Calculated properties

formula  symmetry  system  experiment  functional  remark  highest zone-center phonon [cm-1]
alpha-WC  -  external pressure of 7.5 GPa  -  PBEsol  without LO-TO splitting  638
MgZnO2  R3m  biaxially strained by +1.5% in the (0001) plane  -  PET-MAD-S 1.6 (machine-learned potential)  without LO-TO splitting  551
Ga3AlAs4  R3m  -  -  PET-OMAD-S (machine-learned potential)  without LO-TO splitting  359
Heusler ScPd2In  Fm-3m  -  -  PET-OMAD-S (machine-learned potential)  without LO-TO splitting  213
ZrTiW2N4  I-4m2  -  -  PET-MAD-S 1.6 (machine-learned potential)  without LO-TO splitting  543
rock-salt PbSe  Fm-3m  -  zone-centre TO phonon = 5.4 meV, or 43.6 cm⁻¹ (far-infrared reflection)  PBE  without LO-TO splitting  31
TaSiC2  P-4m2  -  -  PET-OMAD-S (machine-learned potential)  without LO-TO splitting  779
rutile SnO2  -  +1% [001] uniaxial strain, lateral dimensions fixed  unstrained SnO2 (rutile, P42/mnm): highest zone-centre phonon = 776 cm⁻¹ (single crystal, B2g, Raman)  rigid-ion Morse (force field)  without LO-TO splitting  848
CrB-type CaSi  Cmcm  -0.8% biaxial strain in the (001) plane  CaSi (Cmcm): highest zone-centre phonon = 355.9 cm⁻¹ (film, micro-Raman at room temperature)  PBEsol  without LO-TO splitting  382
Ti2PtAl  P4/mmm  -  -  r2SCAN  without LO-TO splitting  321
3R-CuAlO2  -  biaxially strained by -0.5% in the (0001) plane  unstrained CuAlO2 (delafossite, R-3m): highest zone-centre phonon = 767 cm⁻¹ (powder, Raman spectroscopy)  PET-OMAD-S (machine-learned potential)  without LO-TO splitting  749
CdMg2N2  P-3m1  -  -  r2SCAN  without LO-TO splitting  513
D022 TiAl3  I4/mmm  -  -  PBEsol  without LO-TO splitting  350
alpha-Zr  P63/mmc  at 4.5 GPa  -  EAM (force field)  without LO-TO splitting  186
calcite-type AlBO3  -  -  -  PBEsol  without LO-TO splitting  1246
hcp Hf  P63/mmc  external pressure of 2 GPa  -  PBEsol  without LO-TO splitting  111